Simulation summary

crystal, space group, theory, remark, result, experiment
BaDy2CoO5, Immm, r²SCAN+U, 4f moments left out, largest site-resolved magnetic moment 2.44 μB; magnetization 0.00 T; energy by which FM order is favored over the best competing order -59 meV per magnetic atom, -
CuMg30MnO32, P4/mmm, r²SCAN+U, the magnetic order is undecided, largest site-resolved magnetic moment 4.18 μB; magnetization 0.08 T; energy by which FM order is favored over the best competing order -13 meV per magnetic atom, -
Fe5SiB2, I4/mcm, r²SCAN, -, largest site-resolved magnetic moment 2.57 μB; magnetization 1.67 T; abs(P(EF)) 38 %; energy by which FM order is favored over the best competing order 32 meV per magnetic atom, "net moment 1.13 μB/atom (at 5 K, from the magnetisation in 5 T, on a polycrystal)"
V4Ru5Zn, R-3m, r²SCAN, the magnetic order is undecided, largest site-resolved magnetic moment 0.48 μB; magnetization 0.10 T; abs(P(EF)) 52 %; energy by which FM order is favored over the best competing order 4 meV per magnetic atom, -